First-principles data

Cd1 Hg3 Rh2 (Cmmm) / HSE / density of states within about 0.2 eV of the Fermi level: 0.276 states/eV per atom / shear modulus (Hill average): 40.85 GPa / Young's modulus (Hill average): 109.9 GPa / Poisson's ratio (Hill average): 0.345 / longitudinal speed of sound in a polycrystal: 3.485 km/s / transverse speed of sound in a polycrystal: 1.696 km/s
rock-salt InN (Fm-3m) / GGA-PBEsol / density of states within about 0.2 eV of the Fermi level: 0.020 states/eV per atom
Ca1 Ge1 Mg1 (P6_3/mmc) / GGA-PBEsol / density of states within about 0.2 eV of the Fermi level: 0.144 states/eV per atom / shear modulus (Hill average): 34.80 GPa / Young's modulus (Hill average): 82.88 GPa / elastic constant C11: 111.6 GPa / elastic constant C12: 38.10 GPa / elastic constant C13: 25.45 GPa
C2 Ge1 Ta4 Zn1 (P-6m2) / r²SCAN / density of states within about 0.2 eV of the Fermi level: 0.389 states/eV per atom
N3 Sb2 Ta1 (P4/mmm) / MS1 / density of states within about 0.2 eV of the Fermi level: 0.428 states/eV per atom
Nb6InSn (Pm-3), +2% uniaxial strain along [001], other dimensions held / OFR2 / density of states within about 0.2 eV of the Fermi level: 1.482 states/eV per atom
Ga5 N3 P2 (R3m) / TM / density of states within about 0.2 eV of the Fermi level: 0.046 states/eV per atom
Y3ScO (Pm-3m) / MS2 / density of states within about 0.2 eV of the Fermi level: 1.311 states/eV per atom
Ag5 Sr1 Zn1 (I-4m2) / GGA-PBEsol / density of states within about 0.2 eV of the Fermi level: 0.408 states/eV per atom / shear modulus (Hill average): 19.64 GPa / Young's modulus (Hill average): 54.52 GPa / elastic constant C11: 98.80 GPa / elastic constant C12: 87.13 GPa / elastic constant C13: 53.12 GPa
In1 O1 Sc2 Ti1 (P4/mmm) / TM / density of states within about 0.2 eV of the Fermi level: 0.686 states/eV per atom / spin polarisation near the Fermi level: -8.77 % / largest spin moment on one atom: 0.418 μB
Ga3 In1 P2 Sb2 (Pm), -4.5% uniaxial strain along [100] / HSEsol / density of states within about 0.2 eV of the Fermi level: 0.021 states/eV per atom / energy relative to the unstrained cell: 21.91 meV/atom / uniaxial stress, positive in tension: -6.202 GPa
Heusler TaCo2Al, -2.25% biaxial strain in the (001) plane / r2SCAN+SOC / density of states within about 0.2 eV of the Fermi level: 0.208 states/eV per atom / largest spin moment on one atom: 1.145 μB / largest orbital moment on one atom, in size: 0.044 μB [experimental value: unstrained TaCo2Al (Fm-3m): ordered moment 0.75 μB (for Co)]
Al4 Au1 Mg1 (C2/m) / r²SCAN / density of states within about 0.2 eV of the Fermi level: 0.341 states/eV per atom
Au2 Ba1 Si2 (I4/mmm) / vdW-DF2 / density of states within about 0.2 eV of the Fermi level: 0.432 states/eV per atom / shear modulus (Hill average): 18.86 GPa / Young's modulus (Hill average): 51.01 GPa / elastic constant C11: 64.45 GPa / elastic constant C12: 52.73 GPa / elastic constant C13: 49.07 GPa
Ga2 La3 (I4/mmm), -1.5% biaxial strain in the (001) plane / SCAN+rVV10 / density of states within about 0.2 eV of the Fermi level: 1.004 states/eV per atom / energy relative to the unstrained cell: 1.998 meV/atom / mean in-plane stress, positive in tension: -0.713 GPa
TiW2Pt (Ama2) / r²SCAN / density of states within about 0.2 eV of the Fermi level: 0.871 states/eV per atom